Simulation summary

As measured, NpRh3 (Pm-3m) has a volume of 16.41 Å³/atom (diffraction). When NpRh3 in R-3m is calculated with DFT-PBEsol, the volume is 15.5 Å³/atom.
We ran DFT (r2SCAN) on V3SnGe5 in C2 and found that its volume is 15.3 Å³/atom.